Q: What does HSE06@PBE give for Bi2O3 (Fd-3m, cubic) (biaxially strained by +0.5% in the (111) plane)?
A: The theoretical E_gap is 3.90 eV.
When unstrained Bi2O3 (α) is measured, the band gap is 2.85 eV (indirect).

Task: estimate the MACE-MPA-0 (machine-learned potential) result for rhombohedral perovskite NbKO3 (uniaxial strain ∥ [11-20]: -0.5%).
Answer: cell volume per atom 13.7 Å3/atom
In experiments on unstrained NbKO3 (P4mm), the volume is 12.98 Å³/atom (diffraction).

Task: estimate the PET-OMat-S (machine-learned potential) result for NbTaC2 (P-6, hexagonal).
Answer: stiffness matrix element C44 116.8 GPa

Task: estimate the DFT-PBE result for B2 CoAl (Pm-3m) (at 6 GPa).
Answer: density of states within about 0.2 eV of the Fermi energy 0.405 states/eV per atom and average Fermi velocity 2.916 10⁵ m/s

Q: What does DFT-PBE give for SnSi4C5 (I-4m2) (at 15 GPa)?
A: The theoretical E_gap is 1.26 eV.

Q: What does SevenNet-0 (machine-learned potential) give for GaInAgCuO4 (P3m1, trigonal) (remark: without LO-TO splitting)?
A: The highest phonon wavenumber at q = 0 (without LO–TO splitting) is 698 cm⁻¹.

Task: estimate the MACE-MPA-0 (machine-learned potential) result for WTa6C7 (C2/m, monoclinic).
Answer: Hill shear modulus 199.6 GPa, Young's modulus (Voigt–Reuss–Hill average) 510.9 GPa, ν_VRH 0.280, longitudinal wave speed cL in a polycrystal 6.716 km/s, polycrystalline transverse sound velocity 3.712 km/s and Debye temperature from elastic wave velocities 552.2 K

Q: What does DFT (LDA) give for GaAl3P3As (R3m) (+2.4% uniaxial strain along [0001])?
A: The direction-averaged hole mass mh (harmonic mean) is 0.289 m_0, the E(ε) − E(0) is 5.375 meV per atom and the uniaxial stress σ (positive in tension) is 3.539 GPa.

Task: estimate the SevenNet-0 (machine-learned potential) result for GeHfO3 (Pm-3m) (remark: without LO-TO splitting).
Answer: highest phonon wavenumber at q = 0 (without LO–TO splitting) 625 cm⁻¹

Q: What does HSE06@PBE give for K2NiF4-type HfSr2O4?
A: The theoretical E_gap is 5.52 eV.

Q: What does HSE06@PBE give for YLuO3 (P3m1) (-2% biaxial strain in the (11-20) plane)?
A: The theoretical E_gap is 6.05 eV.

Q: What does DFT-PBE give for a 2D sheet of GaSe?
A: The ionization potential is 5.83 eV.

Task: estimate the PW91 result for Sn2ZnNi (P-3m1, trigonal) (biaxially strained by -1.5% in the (11-20) plane).
Answer: density of states within about 0.2 eV of the Fermi energy 0.376 states/eV per atom and average Fermi velocity 9.059 10⁵ m/s

Q: What does DFT-PBE give for Ni6InAs (P4/mmm) (-1.5% biaxial strain in the (001) plane, other dimensions held)?
A: The E(ε) − E(0) is 6.951 meV per atom and the avg. in-plane stress (+ = tension) is -6.016 GPa.

Task: estimate the DFT-PBE result for Mo2Ti4CN (P-3m1, trigonal).
Answer: formation energy from the elements -0.61 eV/atom

Q: What does PBEsol+D3(BJ) give for Hg2Mg2Se3Te (Cm, monoclinic) (remark: doubtful: the gap is so narrow that the bands may be inverted)?
A: The direction-averaged hole mass mh (harmonic mean) is 0.171 m_0.

Task: estimate the DFT-r2SCAN result for AlGa3TlAs5 (R3m, rhombohedral) (at the lattice parameters of TlGa3AlP5).
Answer: theoretical smallest direct gap 0.508 eV

Task: estimate the PET-OMat-S (machine-learned potential) result for Nb2ZrN3 (Immm, orthorhombic) (biaxially strained by -2.4% in the (100) plane).
Answer: E(ε) − E(0) 20.34 meV per atom and avg. in-plane stress (+ = tension) -12.22 GPa

Q: What does DFT-r2SCAN give for a 2D sheet of NbTaIn2P4Br4 (remark: doubtful)?
A: The E_vac − E_CBM is 5.51 eV.

Task: estimate the DFT-PBE result for GeSi13 (R3m, rhombohedral).
Answer: direction-averaged hole mass mh (harmonic mean) 0.220 m_0

Q: What does PET-MAD-S 1.6 (machine-learned potential) give for NbNaS2 (P63/mmc, hexagonal) (biaxially strained by -2.25% in the (0001) plane) (remark: without LO-TO splitting)?
A: The highest phonon wavenumber at q = 0 (without LO–TO splitting) is 410 cm⁻¹.

Task: estimate the DFT-PBEsol result for TaLaBa2O6 (C2/m, monoclinic).
Answer: cell volume per atom 16.0 Å3/atom

Task: estimate the PET-MAD-S 1.6 (machine-learned potential) result for VTa3S10 (Pm, monoclinic).
Answer: cell volume per atom 23.4 Å3/atom

Task: estimate the PET-MAD-S 1.6 (machine-learned potential) result for Cd5SSe2Te2 (Imm2).
Answer: formation energy from the elements -0.55 eV/atom

Q: What does DFT-PBE give for Cu3SbTe4 (R3m, rhombohedral) (P = 1.5 GPa)?
A: The lattice constant a is 4.217 Å, the length of lattice vector c is 43.48 Å, the ρ is 6.121 g/cm³, the average nearest-neighbour interatomic distance is 2.586 Å and the mean radius of the first coordination shell around the tellurium site is 2.538 Å.

Q: What does PET-OMat-S (machine-learned potential) give for Ga2Fe3Mn3 (C2/m, monoclinic) (biaxially strained by +1.6% in the (010) plane)?
A: The cell volume per atom is 12.3 Å3/atom.

Task: estimate the PBE+D3(BJ) result for SnTiS4 (P-3m1, trigonal) (P = 2 GPa).
Answer: dilatation ΔV/V -4.588 %

Q: What does rigid-ion Morse (force field) give for SnSiO4 (P2, monoclinic)?
A: The lowest zone-center optical phonon frequency (negative if imaginary) is 23.59 cm⁻¹.

Q: What does MACE-MPA-0 (machine-learned potential) give for ZnCdO2 (P3m1, trigonal) (biaxially strained by +0.5% in the (0001) plane)?
A: The cell volume per atom is 14.7 Å3/atom.

Task: estimate the DFT-PBE result for InScN2 (R-3m, rhombohedral) (uniaxial strain ∥ [0001]: +3%).
Answer: lowest zone-center optical phonon frequency (negative if imaginary) 109.0 cm⁻¹, ε∞ (isotropic average) 9.445 and long-wavelength refractive index n∞ averaged over polarisation directions 3.073

Task: estimate the rev-vdW-DF2 result for Re2SSeTe2 (P3m1, trigonal).
Answer: cell volume per atom 21.8 Å3/atom

Task: estimate the GW (G0W0@PBE) result for NaI (Fm-3m) (at 2 GPa).
Answer: theoretical smallest direct gap 5.840 eV
When NaI (Fm-3m) at ambient pressure is measured, the band gap is 5.9 eV (300 K, Tl-activated scintillator).